First-principles data

CoAgAl6 [P-6m2]; r2SCAN; N(E) within ~0.2 eV of EF: 0.450 states/eV per atom
MgZn2S2Se [P3m1]; PET-OMat-S+D3(BJ) (machine-learned potential) (remark: without LO-TO splitting); highest optical phonon frequency at Γ: 361 1/cm
In5P3As2 [R3m]; GFN1-xTB (tight binding); atomic volume: 27.1 Å³/atom
Sn4GeSi3 [Pm], -1% uniaxial strain along [010]; PBE; N(E) within ~0.2 eV of EF: 0.084 states/eV per atom; energy relative to the unstrained structure: 0.718 meV atom⁻¹; applied uniaxial stress (σ > 0 for tension): -0.737 GPa
Ti3Hf5C4 [P3m1]; PET-OMat-S (machine-learned potential) (remark: without LO-TO splitting); highest optical phonon frequency at Γ: 613 1/cm
CsAlSe2 [Fd-3m]; PBEsol; B0: 31 GPa
cubic HfO2 [Fm-3m]; revPBE; atomic volume: 11.2 Å³/atom [experiment: volume = 11.15 Å³/atom (diffraction)]
Pb3Ge5S3Se5, free-standing 2D crystal, on the lattice of Sn3Ge5S3Se5; HSEsol; calculated min. direct gap: 1.518 eV
LiLaSn2O6 [Fm-3m]; PBE; VRH Poisson's ratio: 0.277; longitudinal acoustic velocity (polycrystalline average): 6.619 km s⁻¹; polycrystalline shear wave velocity: 3.673 km s⁻¹; ΘD (elastic): 512.8 K
TiTaSiGe [Pmm2]; LDA+SOC; N(E) within ~0.2 eV of EF: 0.513 states/eV per atom
Li6PAs [P4/mmm]; PET-OMAD-S (machine-learned potential); B0: 36 GPa
fluorite-type Al2Cu [Fm-3m], +1.5% biaxial strain in the (001) plane; PET-OMat-S (machine-learned potential) (remark: without LO-TO splitting); highest optical phonon frequency at Γ: 290 1/cm